| crystal | space group | case | functional | result | experiment |
|---|---|---|---|---|---|
| ordered Ge2.5Si0.5N4 | I-4, no. 82 | +1% biaxial strain in the (001) plane | PBE+D3(BJ) | CBM effective mass 0.24 mₑ | - |
| Ba2SiN2Cl2 | C2/m, no. 12 | at 2 GPa | PET-MAD-S 1.6 (machine-learned potential) | average volume per atom 25.0 Å3/atom | - |
| rhombohedral chromium(III) chloride | R-3, no. 148 | -2.25% uniaxial strain along [11-20], other dimensions held | r2SCAN+rVV10 | net spin moment 0.75 μB per atom | unstrained CrCl3 (rhombohedral low-temperature phase, R-3): saturation moment per atom = 0.75 μB (in a saturating field, 2 K, magnetization) |
| Hg4Zn4S7Se | P3m1 | -4.5% uniaxial strain along [0001] | PET-OMat-S (machine-learned potential) | softest optical mode frequency at q = 0 (negative if unstable) 17.52 cm^-1 | - |
| ordered Sc0.8In0.2N | C2/m, no. 12 | - | DFT-LDA | CBM effective mass 0.41 mₑ | - |
| Al12CuIr3 | Pmm2, no. 25 | at 5 GPa | DFT (PBE) | density of states within about 0.4 eV of the Fermi energy 0.253 states/eV per atom | - |
| NbTi3N4 | P4/mmm, no. 123 | +1.2% uniaxial strain along [110] | DFT (PBE) | lattice constant a 3.056 Å; unit-cell edge length c 8.574 Å; calculated density 6.066 g/cm³; mean nearest-neighbour (NN) spacing 2.112 Å; smallest first-neighbour distance of nitrogen 2.100 Å; maximum first-shell bond length around nitrogen 2.187 Å | - |
| InGaAlAs3 | P3m1 | -4.5% biaxial strain in the (0001) plane | DFT (PBE) | calculated bandgap energy 0.00 eV | - |